formula	symmetry	system	functional	volume [Å³/atom]	lab value
Ge2Si	Imm2	-3% uniaxial strain along [001]	PBEsol	21.5	-
BaPbNb2O6	Fm-3m, no. 225	at 7.5 GPa	PET-OMat-S (machine-learned potential)	13.5	-
In4NP3	P-4m2, no. 115	-	r2SCAN	22.8	-
Al2B5N6P	R3m	-1.5% biaxial strain in the (0001) plane	GFN1-xTB (tight binding)	8.3	-
Mn5Fe	P-62m	-	PBEsol	10.2	-
Sc2InAl2N5	R-3m, no. 166	at 12 GPa	PBEsol	9.8	-
Ru3CdAl4	Pmmm	-	r2SCAN+SOC	14.1	-
YAuO2	R-3m, no. 166	-	r2SCAN+D3(BJ)-ATM	16.4	-
Ta3Ni	Pm-3n, no. 223	-	SOGGA	15.9	-
BaPdTe	Cmcm	-	SevenNet-0 (machine-learned potential)	30.1	-
B2 TiRu	Pm-3m, no. 221	-1.5% uniaxial strain along [111]	PBEsol	14.1	unstrained TiRu (Pm-3m): volume 14.42 Å³/atom (diffraction)
MgZn2S2Se	I-4m2, no. 119	-	PBEsol	21.4	-